Crystal & Symmetry & Case & Theory & Remark & Result & expt. \\
\hline
Ge4SeTe3 & Cm & neutral Te interstitial, 24-atom cell & DFT-HSE06 & - & calculated gap between filled and empty levels 0.102 eV & - \\
Tl$_2$GeF$_6$ & P-3m1, No. 164 & (11-20) facet, t$_{film}$ = 8.7 Å & DFT-PBEsol & - & surface energy 0.2 J/m2 & - \\
Hf$_4$MnRh$_3$ intermetallic & P4/mmm, No. 123 & - & HISS & - & density of states within about 0.2 eV of the Fermi level 0.481 states/eV per atom & - \\
Ba$_3$Sr$_2$In$_4$ intermetallic & P-3m1, No. 164 & substitutional sodium impurity at the strontium site (Na$_{\mathrm{Sr}}$), sublattice concentration 1/8 & r2SCAN+SOC & - & density of states within about 0.4 eV of the Fermi level 0.725 states/eV per atom & - \\
trirutile NiTa$_2$O$_6$ & - & substitutional bismuth impurity at the tantalum site (Bi$_{\mathrm{Ta}}$), sublattice concentration 1/8 & DFT-HSE06 & - & calculated widest gap near the Fermi level 2.781 eV; calculated gap between filled and empty levels 2.781 eV; net spin moment of the cell 8 μB; largest spin moment on one atom 1.755 μB & - \\
Sc3AlN2 & P63/mmc & P substituting for N, 1 in 16 & vdW-DF2 & - & density of states within about 0.4 eV of the Fermi level 0.375 states/eV per atom & - \\
ordered In$_{0.2}$Ga$_{0.8}$As$_{0.2}$Sb$_{0.8}$ & Cm, No. 8 & (010) facet, t$_{film}$ = 4.3 Å & DFT-PBEsol & - & electron affinity 3.9 eV & - \\
Ta2Nb5 & C2/m & neutral Ta vacancy, 28-atom cell & DFT-PBEsol & - & density of states within about 0.4 eV of the Fermi level 1.322 states/eV per atom & - \\
ordered Ba$_{0.25}$Sr$_{0.75}$Po & Pm-3m, No. 221 & - & PBEsol+D3 & - & hole mass (harmonic mean over directions) 0.232 m_e; shear modulus (Hill average) 20.94 GPa; Young's modulus (Hill average) 52.73 GPa; highest zone-centre vibration of the computed cell 123.1 cm⁻¹; energy of mixing from BaPo and SrPo in the Fm-3m structure 17.25 meV/atom; Poisson's ratio (Hill average) 0.259 & - \\
cesium strontium zinc selenide Cs$_2$SrZn$_2$Se$_4$ & C2/m, No. 12 & (010) facet, t$_{film}$ = 4.2 Å & DFT-HSE06 & - & calculated smallest direct gap 2.708 eV & - \\
ordered BiOBr$_{0.5}$I$_{0.5}$ & - & neutral bismuth monovacancy (V$_{\mathrm{Bi}}$) (site 1 of 2) in a sheet, 24-atom simulation cell, with respect to the elemental phases & r2SCAN+D4 & doubtful & formation energy 5.8 eV & - \\
magnesium titanium oxide MgTi$_3$O$_6$ & - & (11-20) surface slab, ≈8-Å-thick layer with the outermost O substituted by N, indices in the ordered crystal's lattice basis & DFT-HSE06 & - & electron affinity 4.7 eV & - \\
Si$_2$AsNO & P2$_1$, No. 4 & - & DFT-r2SCAN & - & formation energy -1.2 eV/atom & - \\
strontium indium rhenium oxide Sr$_2$InReO$_6$ & P2$_1$/c, No. 14 & - & BLYP & - & magnetic moment 0.2 μB/atom & - \\
Pt$_7$Sn intermetallic & Fm-3m, No. 225 & substitutional iridium impurity at the platinum site (Ir$_{\mathrm{Pt}}$) (next to 12 Pt), sublattice concentration 1/28 & DFT-PBEsol & - & substitution energy 0.4 eV & - \\
Ca$_2$MgRh$_3$ intermetallic & P6$_3$/mmc, No. 194 & (10-10) facet, t$_{film}$ = 14.2 Å & DFT-HSE06 & - & calculated band gap 0.0 eV & - \\
HNiOCl & R3m, No. 160 & (010) facet, t$_{film}$ = 6.5 Å & HISS & - & calculated band gap 5.2 eV & - \\
SiO2 & P1 & Nb substituting for Si (site 2 of 4), 5% Nb & DFT (LDA) & doubtful: differences from other cells or methods may come from unequal k-meshes, smearings or other settings & largest spin moment on one atom 0.730 μB & - \\
Zr$_3$MoW intermetallic & Cmcm, No. 63 & - & DFT-r2SCAN & - & mean distance from Mo to its 8 nearest neighbours 2.887 Å & - \\
CrTi2MoN4 & P3m1 & (11-20) surface, 4.2 Å film & DFT-PBEsol & doubtful: the average over energy may be far from the value at the Fermi level itself, and can even change the other way & density of states within about 0.2 eV of the Fermi level 0.677 states/eV per atom & - \\
Fe$_2$Co$_2$PtNi intermetallic & P-3m1, No. 164 & (10-10) facet, t$_{film}$ = 7.0 Å & PBEsol+DMFT & doubtful: the cells may differ in a second way, such as a distortion that only some of them made, so their differences needn't come from the stated change & largest lasting moment of a d shell in the paramagnet 2.615 μB; largest instantaneous moment of a d shell 2.813 μB & - \\
CdZn$_5$S$_4$Se$_2$ & Pm, No. 6 & neutral antisite selenium on the sulfur sublattice (Se$_{\mathrm{S}}$) (site 3 of 4), 24-atom simulation cell, with respect to the elemental phases & DFT-HSE06 & doubtful: it includes the strain energy of another functional's geometry & formation energy 0.2 eV & - \\
SnI2O6F2 & P21 & neutral F vacancy (site 2 of 2), 44-atom cell & HSE06+SOC & - & calculated widest gap near the Fermi level 2.136 eV; calculated gap between filled and empty levels 1.186 eV; net spin moment of the cell 0.996 μB; largest spin moment on one atom 0.372 μB; largest orbital moment on one atom, in size 0.002 μB & undoped SnI2O6F2 (P21): band gap = 4.08 eV \\
ordered RbAgCd$_{0.5}$Hg$_{0.5}$Se$_2$ & C222, No. 21 & - & r2SCAN+rVV10 & - & volume 27 Å³/atom & - \\